{"formula": "ZrNb2CN2", "sg": "Immm", "xc": "DFT-r2SCAN", "cell volume per atom [Å3/atom]": 11.4}
{"formula": "Cd6Se5S", "sg": "P31m", "xc": "Stillinger-Weber (force field)", "cell volume per atom [Å3/atom]": 27.2}
{"formula": "HfSiO4", "sg": "Cmmm", "xc": "PET-OMat-S+D3(BJ) (machine-learned potential)", "cell volume per atom [Å3/atom]": 10.2, "experiment": "HfSiO4 (I41/amd): volume 10.73 Å³/atom (diffraction)"}
{"formula": "Sc4As3P", "sg": "Pm-3m", "xc": "PET-OMat-S (machine-learned potential)", "cell volume per atom [Å3/atom]": 20.2}
{"formula": "ScAlN2", "sg": "Pmmn", "xc": "PET-OMat-S+D3(BJ) (machine-learned potential)", "cell volume per atom [Å3/atom]": 9.8}
{"formula": "hexagonal Pd2Ge", "sg": "P-62m", "xc": "PET-OMAD-S (machine-learned potential)", "cell volume per atom [Å3/atom]": 14.7}
{"formula": "Sr3TaNb2O9", "sg": "P-3m1", "xc": "r2SCAN+rVV10", "cell volume per atom [Å3/atom]": 13.1}
{"formula": "GeSb2SeTe3", "sg": "R3m", "xc": "rev-vdW-DF2", "cell volume per atom [Å3/atom]": 29.7}
{"formula": "SbVTe4", "sg": "Pmn21", "xc": "DFT-PBEsol", "cell volume per atom [Å3/atom]": 26.6}
{"formula": "In2PAs", "sg": "Cm", "xc": "GFN1-xTB (tight binding)", "cell volume per atom [Å3/atom]": 27.3}
{"formula": "CsRbF2", "sg": "R-3m", "xc": "DFT-PBE", "cell volume per atom [Å3/atom]": 26.1}
{"formula": "W2NbC3", "sg": "Cm", "xc": "DFT-PBEsol", "cell volume per atom [Å3/atom]": 10.6}
{"formula": "Ta2NbTe6", "sg": "C2/m", "xc": "MACE-MPA-0 (machine-learned potential)", "cell volume per atom [Å3/atom]": 27.3}
{"formula": "CoNiGeSi", "sg": "Pmc21", "xc": "MACE-MPA-0 (machine-learned potential)", "cell volume per atom [Å3/atom]": 12.7}
{"formula": "TiTa2", "sg": "P-3m1", "xc": "DFT-PBEsol", "cell volume per atom [Å3/atom]": 17.3}
{"formula": "CdHgSTe", "sg": "Cm", "xc": "PET-OMat-S (machine-learned potential)", "cell volume per atom [Å3/atom]": 31.6}
{"formula": "B4P2AsSb", "sg": "Pmm2", "xc": "GFN1-xTB (tight binding)", "cell volume per atom [Å3/atom]": 13.3}
{"formula": "Zr2NbN3", "sg": "Immm", "xc": "DFT-PBE", "cell volume per atom [Å3/atom]": 11.7}
{"formula": "TiVNb2O8", "sg": "Immm", "xc": "DFT-PBE", "cell volume per atom [Å3/atom]": 11.3}
{"formula": "AuIn2", "sg": "Fm-3m", "xc": "DFT-PBE", "cell volume per atom [Å3/atom]": 24.9, "experiment": "volume 22.91 Å³/atom (diffraction)"}
{"formula": "InSe (indium(II) selenide)", "sg": "R3m", "xc": "PBE+D3(BJ)", "cell volume per atom [Å3/atom]": 29.0}
{"formula": "Co2PtNi4", "sg": "C2/m", "xc": "MACE-MPA-0 (machine-learned potential)", "cell volume per atom [Å3/atom]": 11.9}
{"formula": "zinc-blende gallium(III) antimonide", "xc": "PBE+D3(BJ)", "cell volume per atom [Å3/atom]": 28.8}
{"formula": "Ag2Bi2SeS3", "sg": "R-3m", "xc": "DFT-PBEsol", "cell volume per atom [Å3/atom]": 21.9}
{"formula": "Cd2Mg5Zn3Te10", "sg": "Pm", "xc": "SevenNet-l3i5 (machine-learned potential)", "cell volume per atom [Å3/atom]": 33.4}
{"formula": "Sr2HfTiO6", "sg": "P4/mmm", "xc": "DFT-PBEsol", "cell volume per atom [Å3/atom]": 12.9}
{"formula": "ilmenite-type zinc metasilicate", "xc": "rigid-ion Morse (force field)", "cell volume per atom [Å3/atom]": 9.1, "experiment": "ZnSiO3 (C2/c): volume 11.05 Å³/atom (diffraction)"}
{"formula": "PbGeCl6", "sg": "P312", "xc": "PBE+D3(BJ)", "cell volume per atom [Å3/atom]": 30.3}
{"formula": "C", "sg": "P43212", "xc": "DFT (LDA)", "cell volume per atom [Å3/atom]": 5.5, "experiment": "C (Fd-3m): volume 5.67 Å³/atom (313 K, diffraction)"}
{"formula": "Cd4SSeTe2", "sg": "R3m", "xc": "PET-OMat-S (machine-learned potential)", "cell volume per atom [Å3/atom]": 32.0}
{"formula": "beta-gallium(II) selenide", "xc": "PBE+D3(BJ)", "cell volume per atom [Å3/atom]": 24.6, "experiment": "volume 24.13 Å³/atom (diffraction)"}
{"formula": "Cd6Se2STe3", "sg": "P31m", "xc": "DFT-PBEsol", "cell volume per atom [Å3/atom]": 30.4}